NbIr3 (Pm-3m), +1% uniaxial strain along [111] by SCAN → atomic volume 14.4 A^3/atom [experiment: unstrained NbIr3 (Pm-3m): volume = 14.75 Å³/atom (diffraction)]